PET-MAD-S 1.6+D3(BJ) (machine-learned potential) predicts that ordered Hf0.5Ti0.5F4 (space group P2) (remark: without LO-TO splitting) has a highest phonon wavenumber at q = 0 (without LO–TO splitting) of 755 1/cm.
DFT (PBEsol) gives Heusler Ni2MnIn (remark: without LO-TO splitting) a highest phonon wavenumber at q = 0 (without LO–TO splitting) of 230 1/cm.
PET-OMat-S (machine-learned potential) gives hcp Rh (at 1.5 GPa) (remark: without LO-TO splitting) a highest phonon wavenumber at q = 0 (without LO–TO splitting) of 242 1/cm.
GFN1-xTB (tight binding) gives zinc-blende InP (space group F-43m) (+1% uniaxial strain along [111]) (remark: without LO-TO splitting) a highest phonon wavenumber at q = 0 (without LO–TO splitting) of 331 1/cm. Experiment gives unstrained InP (zinc blende, F-43m) a highest zone-centre phonon of 302 cm⁻¹ (confocal micro-Raman).
DFT (PBEsol) predicts that Hg4SSe2Te (space group P3m1) (remark: without LO-TO splitting) has a highest phonon wavenumber at q = 0 (without LO–TO splitting) of 248 1/cm.
DFT-LDA gives Ca2TiSnO6 (space group P4/mmm) (remark: without LO-TO splitting) a highest phonon wavenumber at q = 0 (without LO–TO splitting) of 862 1/cm.
r2SCAN meta-GGA predicts that ZrSiGe2 (space group P-4m2) (remark: without LO-TO splitting) has a highest phonon wavenumber at q = 0 (without LO–TO splitting) of 329 1/cm.
PBE+D3(BJ) predicts that ordered In0.5Ga0.5Te (space group R3m) (remark: without LO-TO splitting) has a highest phonon wavenumber at q = 0 (without LO–TO splitting) of 240 1/cm.
PBE+D3(BJ) gives CaCl2-type CaBr2 (space group Pnnm) (remark: without LO-TO splitting) a highest phonon wavenumber at q = 0 (without LO–TO splitting) of 212 1/cm.
DFT-LDA gives a 2D form of SnSe2 (remark: without LO-TO splitting) a highest phonon wavenumber at q = 0 (without LO–TO splitting) of 265 1/cm.
MACE-MPA-0 (machine-learned potential) predicts that Ga5P4Sb (space group I-4) (remark: without LO-TO splitting) has a highest phonon wavenumber at q = 0 (without LO–TO splitting) of 351 1/cm.
r2SCAN meta-GGA predicts that a 2D form of CdI2 (+4% biaxial strain in its plane) (remark: without LO-TO splitting) has a highest phonon wavenumber at q = 0 (without LO–TO splitting) of 133 1/cm.
optB88-vdW gives alpha-Ti (space group P63/mmc) (remark: without LO-TO splitting) a highest phonon wavenumber at q = 0 (without LO–TO splitting) of 188 1/cm.
DFT (PBEsol) gives Na2PdC2 (space group P-3m1) (remark: without LO-TO splitting) a highest phonon wavenumber at q = 0 (without LO–TO splitting) of 1845 1/cm. Experimentally, it has a highest zone-centre phonon of 1862 cm⁻¹ (powder, Raman).
MACE-MPA-0 (machine-learned potential) gives ordered Sn0.2Ge0.8Te (space group I4/mmm) (remark: without LO-TO splitting) a highest phonon wavenumber at q = 0 (without LO–TO splitting) of 146 1/cm.
rigid-ion Morse (force field) gives ordered Sn0.5Ge0.5O2 (space group Cmmm) (+0.75% uniaxial strain along [010]) (remark: without LO-TO splitting) a highest phonon wavenumber at q = 0 (without LO–TO splitting) of 909 1/cm.
r2SCAN meta-GGA predicts that ordered Cd0.5Zn0.5Te (space group P3m1) (+1% biaxial strain in the (0001) plane) (remark: without LO-TO splitting) has a highest phonon wavenumber at q = 0 (without LO–TO splitting) of 170 1/cm.
PET-OMAD-S (machine-learned potential) gives ordered GaP0.25As0.5Sb0.25 (space group Pmm2) (remark: without LO-TO splitting) a highest phonon wavenumber at q = 0 (without LO–TO splitting) of 345 1/cm.
DFT (PBEsol) gives CuInF4 (space group C2/m) (-0.8% biaxial strain in the (001) plane) (remark: without LO-TO splitting) a highest phonon wavenumber at q = 0 (without LO–TO splitting) of 457 1/cm.
GFN1-xTB (tight binding) predicts that ordered AlP0.5As0.25Sb0.25 (space group Pmm2) (+2% uniaxial strain along [010], other dimensions held) (remark: without LO-TO splitting) has a highest phonon wavenumber at q = 0 (without LO–TO splitting) of 387 1/cm.
PET-MAD-S 1.6 (machine-learned potential) gives Pb4CI4 (space group I4/mmm) (remark: without LO-TO splitting) a highest phonon wavenumber at q = 0 (without LO–TO splitting) of 312 1/cm.
DFT (PBEsol) gives a sheet of MoSTe (remark: without LO-TO splitting) a highest phonon wavenumber at q = 0 (without LO–TO splitting) of 417 1/cm.
PET-MAD-S 1.6 (machine-learned potential) predicts that K2ZrWO6 (space group P4/mmm) (remark: without LO-TO splitting) has a highest phonon wavenumber at q = 0 (without LO–TO splitting) of 859 1/cm.
DFT (PBEsol) gives rock-salt RbBr (+2% biaxial strain in the (001) plane) (remark: without LO-TO splitting) a highest phonon wavenumber at q = 0 (without LO–TO splitting) of 91 1/cm. In experiments on RbBr (Fm-3m), the highest zone-centre phonon is 88 cm⁻¹ (film, far-infrared transmission).